Formula	Space group	Case	experiment	Functional	Remark	top zone-centre optical mode [cm⁻¹]
Pd$_3$In	No. 221	-0.8% strain applied along the [110] axis	-	DFT (PBEsol)	without LO-TO splitting	207
Pd5Pt	P4/mmm	on the lattice of Pd5Ni	-	hybrid DFT (HSE06)	without LO-TO splitting	234
NbW$_2$	No. 12	-	-	PET-OMat-S (machine-learned potential)	without LO-TO splitting	254
wurtzite MnTe	-	-	MnTe (F-43m): highest zone-centre phonon = 190 cm⁻¹ (film, 17 K, Raman scattering)	DFT-LDA	not the ground state; without LO-TO splitting	196
Pb$_2$SnSe$_2$Te	No. 156	-	-	DFT (PBEsol)	without LO-TO splitting	148
Cs2GeCl5Br	I4mm	-	-	HISS	without LO-TO splitting	320
Zr2InAl	P4/mmm	-	-	DFT-LDA	without LO-TO splitting	315
zinc-blende CdSe	F-43m	-2% biaxial strain in the (110) plane	unstrained CdSe (zincblende, F-43m): zone-centre TO phonon = 169 cm⁻¹ (300 K)	bond-order (force field)	without LO-TO splitting	234
CaAlSiN$_3$	No. 4	-	-	DFT (PBEsol)	without LO-TO splitting	893
Ag$_2$PbTiS$_2$Se$_2$	No. 5	lattice parameters set to Ag$_2$PbSnS$_2$Se$_2$ values	-	DFT (PBEsol)	without LO-TO splitting	368
rhombohedral Bi	R-3m	-1.6% biaxial strain in the (11-20) plane	unstrained Bi (A7, R-3m): highest zone-centre phonon = 2.9 THz (A1g mode, pump-probe coherent phonon)	PET-OMat-S (machine-learned potential)	without LO-TO splitting	107
Hg$_4$Se$_3$S	No. 38	uniaxial [010] strain of -4.5%, laterally clamped	-	DFT (r2SCAN)	without LO-TO splitting	253